Task: estimate the BEEF-vdW result for Cr3W2 (C2/m).
Answer: atomic volume 14 Å3/atom

Q: What does r²SCAN give for MnS₆F₂ (#12) (no spin)?
A: The calculated Eg is 0.0 eV.

Task: estimate the WC result for BiAgSiSe₄ (#82).
Answer: enthalpy of formation -0.2 eV atom⁻¹

Task: estimate the PET-MAD-S 1.6+D3(BJ) (machine-learned potential) result for Pt₂Hf₂S₃Se₅ (#156).
Answer: atomic volume 22 Å3/atom

Task: estimate the GGA-PBEsol result for GaCd₂LiS₄ (#82) (+1.5% biaxial strain in the (001) plane).
Answer: atomic volume 22 Å3/atom

Q: What does GFN1-xTB (tight binding) give for AlB₄N₅ (#82) (+1.5% uniaxial strain along [001])?
A: The calculated direct gap Eg,dir is 4.680 eV.

Q: What does HSE give for Na₂KCsTe₂ (#99)?
A: The calculated Eg is 2.7 eV.

Q: What does PET-OMat-S (machine-learned potential) give for WNb₂HfC₃ (#160)?
A: The c44 is 32.69 GPa and the ν (Hill average) is 0.353.

Q: What does r²SCAN give for AgPdK₅O₂ (#123)?
A: The atomic volume is 29 Å3/atom.

Q: What does DFT-LDA give for TlHBr₂ (#140) (+3% shear strain between [110] and [001])?
A: The electron band mass is 0.31 m₀.

Task: estimate the rev-vdW-DF2 result for Al₂MgGeO₆ (#164).
Answer: reflectance (589 nm) 9.229 %, index of refraction at 589 nm 1.870, Im(ñ) at 589 nm 0.058, index of refraction at 193 nm 2.067 and Im(ñ) at 193 nm 0.286

Q: What does MACE-MPA-0 (machine-learned potential) give for Al3PtCu4 (P2/m) (remark: doubtful: it relaxed to a cell whose proportions differ from the given one's by over 8%; without LO-TO splitting)?
A: The ω_max(Γ) is 311 cm^-1.

Q: What does HSE give for Cu₂BaSiSe₄ (#23) (+0.8% uniaxial strain along [100])?
A: The calculated direct gap Eg,dir is 1.727 eV, the strain energy is 0.347 meV per atom and the uniaxial stress σ (positive in tension) is 0.586 GPa.
Experiment gives unstrained Cu2BaSiSe4 (P3221) a band gap of 2.62 eV (powder).

Task: estimate the PET-OMat-S (machine-learned potential) result for Sn₂ZnSe₃ (#139) (remark: without LO-TO splitting).
Answer: ω_max(Γ) 196 cm^-1

Q: What does GGA-PBEsol give for Cs3Au2Cl3IBr (I-4m2)?
A: The enthalpy of formation is -1.2 eV atom⁻¹.

Task: estimate the PET-OMat-S (machine-learned potential) result for GaNiTi₄N₂ (#187) (-1.5% uniaxial strain along [1-100]).
Answer: strain energy 2.128 meV per atom and uniaxial stress σ (positive in tension) -3.534 GPa

Task: estimate the GGA-PBEsol result for NiTi₂Si₂ (#127).
Answer: atomic volume 14 Å3/atom

Task: estimate the GGA-PBEsol result for Co₅Si (#65) (no spin).
Answer: calculated Eg 0.0 eV

Q: What does SevenNet-l3i5 (machine-learned potential) give for Nb₃Ta₈ (#12) (remark: without LO-TO splitting)?
A: The ω_max(Γ) is 174 cm^-1.

Task: estimate the HISS result for Ti₂TaSiC₄ (#156) (-1.5% biaxial strain in the (10-10) plane).
Answer: density of states within about 0.2 eV of the Fermi energy 0.179 states/eV per atom, strain energy 6.416 meV per atom and mean in-plane stress (negative in compression) -5.532 GPa

Task: estimate the GGA-PBEsol result for ordered Mg₀.₅Zn₀.₅Se (#123).
Answer: lowest optical-branch frequency at the BZ center (negative for an imaginary mode) 42.26 cm^-1

Q: What does HSE give for B₅SbAs₄ (#160)?
A: The calculated Eg is 1.3 eV.

Q: What does HSE06+D3(BJ) give for Mo4ReS9Te (Cm) (-0.8% biaxial strain in the (001) plane)?
A: The density of states within about 0.4 eV of the Fermi energy is 0.257 states/eV per atom and the degree of spin polarisation around EF is 7.13 %.

Q: What does DFT-LDA give for GaAgSeSO₈ (#12) (C2/m order with 100% unlike pairs) (remark: doubtful: it includes the strain energy of another functional's geometry)?
A: The enthalpy of formation is -1.3 eV atom⁻¹.

Task: estimate the AM05 result for InCd₂AgSe₄ (#121).
Answer: lowest optical-branch frequency at the BZ center (negative for an imaginary mode) 35.50 cm^-1

Q: What does DFT-LDA give for niobium(IV) carbide (NbC) (#71) (on the lattice of NbB)?
A: The density of states within about 0.4 eV of the Fermi energy is 0.406 states/eV per atom.

Task: estimate the SCAN+rVV10 result for Ca2Cu2Cr2TeS5 (Pm).
Answer: magnetic moment 0.5 μB per atom

Q: What does optB88-vdW give for ordered In₀.₂Sc₀.₈N (#87) (+1.5% biaxial strain in the (001) plane) (remark: doubtful)?
A: The electron band mass is 0.58 m₀.

Q: What does GGA-PBEsol give for Zn₂BaRb₂S₄ (#1) (remark: doubtful)?
A: The hole conductivity effective mass (directional harmonic mean) is 0.767 m₀.

Q: What does GW (G0W0 from HSE06) give for CdMgCa₂Sr₂P₄ (#8) (+2% uniaxial strain along [100], other dimensions held)?
A: The calculated direct gap Eg,dir is 2.240 eV.

Task: estimate the r²SCAN result for AgGaBa₂O₄ (#123) (on the lattice of Ba2ScAgO4).
Answer: c33 127.3 GPa, c44 22.54 GPa, ν (Hill average) 0.285, longitudinal sound velocity vl (polycrystalline) 4.234 km/s, aggregate shear-wave velocity VS 2.321 km/s and θD from the mean sound velocity 294.4 K

Task: estimate the GGA-PBEsol result for SbGaCl₆ (#5) (remark: doubtful: it includes the strain energy of another functional's geometry).
Answer: enthalpy of formation -1.0 eV atom⁻¹